- Ba2MgAg3Zn4 (C222), Al_{Zn} (site 1 of 3), 1 of 12 replaced: DFT-r2SCAN substitution energy -0.09 eV
- wurtz-stannite AgCd2GaSe4 (Pmn21), neutral V_{Ag}, 32 atoms per supercell, pure elements as reference: DFT-r2SCAN formation enthalpy 1.22 eV
- Y8SiTe3Se3 (R-3m), neutral Se_{Te}, 30 atoms per supercell, pure elements as reference: DFT-PBEsol formation enthalpy -0.86 eV
- rubidium bisulfide (P21/m), (0 1 0) facet, 5.0 Å thick: PBEsol+D3(BJ) CBM depth below vacuum 1.27 eV
- Ba2MoO4 (I4/mmm), neutral O vacancy (next to 2 Mo), 35-atom cell, from the pure elements: DFT-HSE06 (remark: doubtful: it includes the strain energy of another functional's geometry) formation enthalpy 5.86 eV
- monoclinic wolframite scandium orthoniobate: MS-PBEl calculated width of the largest electronic gap close to E_F 3.905 eV, calculated energy gap between occupied and unoccupied states 3.905 eV; vs experimental value: optical gap 4.8 eV (from a fit with excitons, not a Tauc plot, at room temperature, by diffuse reflectance, on a powder)
- NiCo2Se4 (C2/m), (0 1 0) facet, 5.3 Å thick: DFT-r2SCAN average DOS within approximately ±0.2 eV of the Fermi level 0.509 states/eV per atom, degree of spin polarisation around E_F -27.22 %, largest on-site spin moment 0.951 Bohr magnetons
- ordered Hf0.75Ti0.25WAs2 (Cm): DFT-PBEsol average DOS within approximately ±0.4 eV of the Fermi level 0.402 states/eV per atom, energy relative to the composition-weighted average of TiWAs2 and HfWAs2 in their Pmc21 forms 6.318 meV/atom
- Mg4AgAu5InHg (P2/m): PET-MAD-S 1.6 (machine-learned potential) average volume per atom 18.4 Å³ per atom
- Fe4PtNi (Pmmm), (1 1 0) facet, 4.2 Å thick: DFT-HSE06 calculated band gap E_g 0.00 eV
- VNbO4 (Pmma): DFT-PBEsol (remark: doubtful: the moment doesn't fit the electron count, so bands are partly filled on this k-mesh) average DOS within approximately ±0.4 eV of the Fermi level 0.336 states/eV per atom, degree of spin polarisation around E_F 65.28 %, largest on-site spin moment 1.244 Bohr magnetons
- TiFe2Rh (F-43m), (1 1 0) facet, 4.2 Å thick: PBEsol+SOC (remark: doubtful) surface energy 2.36 J m⁻²
- MgHfPt2As2 (I-42d): PET-OMAD-S (machine-learned potential) VRH shear modulus G 32.97 GPa, Young's modulus (Voigt–Reuss–Hill average) 90.47 GPa, second-order elastic constant C11 143.2 GPa, second-order elastic constant C12 107.6 GPa, second-order elastic constant C13 104.0 GPa, second-order elastic constant C33 142.8 GPa
- Cs2FeNiC6N6 (Fm-3m), neutral N vacancy, 32-atom cell: DFT-HSE06 calculated energy gap between occupied and unoccupied states 0.617 eV, M_tot per cell 3 Bohr magnetons, largest on-site spin moment 1.727 Bohr magnetons
- Y2Ni3AlSi4 (P-4m2), neutral V_{Si} (site 1 of 3), 30-site supercell: DFT-PBEsol average DOS within approximately ±0.4 eV of the Fermi level 0.396 states/eV per atom
- magnesium boronitride (P4/mmm), (1 1 0) facet, 6.5 Å thick: DFT-PBEsol CBM depth below vacuum 3.33 eV
- Nb2B3 (Cmcm), Ni_{Nb} (12-fold site), x_Ni = 25%: DFT-r2SCAN average DOS within approximately ±0.4 eV of the Fermi level 0.357 states/eV per atom
- TiW2CrN2 (P4mm), (110) surface, 6.3 Å film: DFT-PBEsol E_vac − E_F 4.07 eV
- W2MoCo3 (Pmm2), neutral V_{Mo}, 36-site supercell: DFT-r2SCAN average nearest-neighbor outward relaxation at the defect site -0.091 Å, maximum displacement of a host atom from its unrelaxed position 0.201 Å
- ordered Hf0.5Zr0.5Pd2In (P-6m2), (11-20) facet, 6.7 Å thick: PET-MAD-S 1.6 (machine-learned potential) surface energy 1.57 J m⁻²
- Cr3GaTiSe8 (R3m): DFT-PBEsol (remark: doubtful: the moment doesn't fit the electron count, so bands are partly filled on this k-mesh) average DOS within approximately ±0.4 eV of the Fermi level 0.268 states/eV per atom, degree of spin polarisation around E_F 75.00 %, largest on-site spin moment 2.753 Bohr magnetons
- ScGa2AlO6 (C2/c), (0 0 1) facet, 10.3 Å thick: DFT-PBEsol surface energy 1.43 J m⁻²
- Au4Ag7Sb (C2/m): MGGAC average DOS within approximately ±0.4 eV of the Fermi level 0.248 states/eV per atom
- TlInF3 (C2/m), (1 1 0) facet, 16.7 Å thick: vdW-DF3-opt1 calculated E_g (direct) 2.239 eV
- Sr2GeO4 (P21/c), Fe substituting for Ge, 1 in 4: DFT-HSE06 (remark: doubtful) calculated width of the largest electronic gap close to E_F 2.116 eV
- ScAuZnAl (F-43m), (1 1 0) facet, 9.1 Å thick: r²SCAN+D3(BJ)-ATM+SOC average DOS within approximately ±0.2 eV of the Fermi level 0.400 states/eV per atom
- NaGaAs (C2/m), (0 0 1) facet, 14.2 Å thick: HISS CBM depth below vacuum 2.08 eV
- ordered Cd0.6Zn0.4S0.6Te0.4 (Cm), Al_{Cd} (site 2 of 3), 1 of 9 replaced: DFT-HSE06 calculated width of the largest electronic gap close to E_F 1.458 eV, calculated energy gap between occupied and unoccupied states 0.000 eV
- AgHg3BiO6 (R-3c): SevenNet-l3i5+D3(BJ) (machine-learned potential) (remark: doubtful: the cell is unstable against strain in DFT) bulk modulus B_0 57 GPa
- Zn3STe2 (Imm2), (0 1 0) facet, 12.4 Å thick: DFT-PBEsol surface energy 0.31 J m⁻²
- δ′-NbN (P63/mmc), Y substituting for Nb, 1 in 18: DFT-HSE06 average DOS within approximately ±0.4 eV of the Fermi level 0.215 states/eV per atom
- WO2 (Fm-3m), In substituting for W, 1 in 8: DFT-r2SCAN substitution energy -2.09 eV